## Ba8IrV15O40(SeO3)8 (space group #6)
r2SCAN meta-GGA results
remark: the magnetic order is undecided
magnetic moment per atom: 0.02 μB per atom

## ordered MoSe0.5S1.5 (space group #62)
HSE06 hybrid DFT results
calculated E_g (direct): 1.94 eV
calculated fundamental gap including spin–orbit effects: 1.53 eV
lab value: MoSe0.5S1.5 (alloy, P63/mmc): optical gap 1.79 eV (1 layer, photoluminescence)

## Zn2AsI (space group I-42d), Li on Zn's site
the study of a defect (r2SCAN+rVV10, along one configuration coordinate) results
acceptor-related photoluminescence bandwidth (room temperature): 0.38 eV
Huang–Rhys parameter S of the defect center: 20.0

## MgZnTa2Nb2O12 (space group Cm)
r2SCAN meta-GGA results
E_f: -2.87 eV/atom